Computed values

[r2SCAN] Mg3S2Te [P63mc]: cell volume per atom = 25.9 A^3/atom
[rVV10] PbH2S2 [No. 164]: C33 = 20.91 GPa, C44 = 10.03 GPa, ν (Hill average) = 0.344
[r2SCAN] BaSrNH [No. 8], ε_biax = -2% in the (010) plane: cell volume per atom = 20.6 A^3/atom
[HSE06] AgBC4PN3 [No. 160], -2.4% strain applied along the [11-20] axis: cell volume per atom = 20.8 A^3/atom
[r2SCAN] Rb2LiAgBr2Cl2 [Pmm2]: electron effective mass m* = 0.40 mₑ
[HSE06] Sr2AuAsO6 [No. 12], ε_biax = -1.5% in the (010) plane: calculated energy gap = 3.28 eV
[PBEsol] Mg2BiI [P4/mmm]: ρ_calc = 5.677 g cm⁻³, mean nearest-neighbour distance = 2.993 angstrom, a = 4.335 angstrom, c lattice constant = 5.986 angstrom, ⟨d⟩ from the Mg site to its 6 NNs = 3.041 angstrom
[EAM (force field)] CoNi4 [No. 166], +2.4% strain applied along the [0001] axis: cell volume per atom = 11.2 A^3/atom
[HSE06] famatinite-type In0.75Ga0.25As, -1.5% strain applied along the [001] axis: calculated energy gap = 0.54 eV; vs experimental value: unstrained In0.75Ga0.25As (alloy, F-43m): band gap = 0.57 eV (13 K, photoluminescence)
[MS-PBEl] BaSrLi2P2 [P-3m1]: cell volume per atom = 24.2 A^3/atom
[HSE06] ZrIrCo4 [F-43m], +1.5% uniaxial strain along [001], other dimensions held: calculated energy gap = 0.00 eV
[HSE06] ordered Hf0.75Ti0.25S2, 2D sheet, lattice parameters set to Hf3TiSe8 values: E_vac − E_CBM = 5.33 eV
[r2SCAN+SOC] Pb4GeS2Se3 [No. 166]: ΔHf = -0.47 eV per atom
[PBEsol] NaLaIn2I6 [No. 146], -4.5% uniaxial deformation along [0001], cell otherwise fixed (remark: doubtful: two programs disagree under PBEsol): electron effective mass m* = 2.46 mₑ
[PBEsol] Co5Si3 [No. 65]: ρ_calc = 7.672 g cm⁻³, mean nearest-neighbour distance = 2.326 angstrom, a = 6.308 angstrom, length of lattice vector b = 7.255 angstrom, c lattice constant = 3.584 angstrom, first-shell ⟨d⟩ at the Si site = 2.381 angstrom
[PBEsol] Mg3Ag2P2S [No. 123], P = 12 GPa: cell volume per atom = 15.7 A^3/atom